Calculated properties

DFT-PBEsol run on tetragonal dysprosium vanadate (DyVO4) (space group I4_1/amd) finished: c = 6.231 Å; vs lab value: a = 7.148, c = 6.308 Å (powder)
DFT-r2SCAN run on rhombohedral nickel carbonate (NiCO3) (space group R-3c) finished: c = 14.645 Å; vs lab value: a = 4.609, c = 14.737 Å (gaspeite)
DFT-r2SCAN run on graphite (carbon) (space group P6_3/mmc) finished: c = 7.065 Å; vs lab value: a = 2.46, c = 6.708 Å (2H graphite)
DFT-r2SCAN run on ruthenium (Ru) finished: c = 4.260 Å; vs lab value: a = 2.7, c = 4.28 Å (hcp, 298 K)
DFT-PBE run on CdI2-type titanium dichloride (space group P-3m1) finished: c = 7.143 Å; vs lab value: a = 3.56, c = 5.88 Å (CdI2 type (C6))
DFT-HSE06 run on scheelite-type barium molybdate (space group I4_1/a) finished: c = 12.808 Å; vs lab value: a = 5.58, c = 12.821 Å (scheelite)
DFT-HSE06 run on hexagonal lanthanum oxysulfide finished: c = 6.926 Å; vs lab value: a = 4.04, c = 6.89 Å (Ce2O2S type)
DFT-r2SCAN run on aluminum nitride (AlN) finished: c = 4.979 Å; vs lab value: a = 3.111, c = 4.974 Å (hexagonal, ceramic, after sintering at 4.95 GPa and 1700 C, X-ray diffraction)
DFT-r2SCAN run on hexagonal RbSc(SeO3)2 (space group P6_3mc) finished: c = 12.270 Å; vs lab value: a = 5.593, c = 12.233 Å (298 K, diffraction)
DFT-r2SCAN run on hexagonal CaTa4O11 (space group P6_322) finished: c = 12.292 Å; vs lab value: a = 6.23, c = 12.22 Å (calciotantite)
DFT-HSE06 run on YAg2 (space group I4/mmm) finished: c = 9.294 Å; vs lab value: a = 3.701, c = 9.201 Å (MoSi2 type)
DFT-PBE run on tetragonal BaC2 (space group I4/mmm) finished: c = 7.237 Å; vs lab value: a = 4.4, c = 7.06 Å (C11 type)
DFT-r2SCAN run on hexagonal Ti2InC (space group P6_3/mmc) finished: c = 14.141 Å; vs lab value: c = 14.06 Å (X-ray diffraction)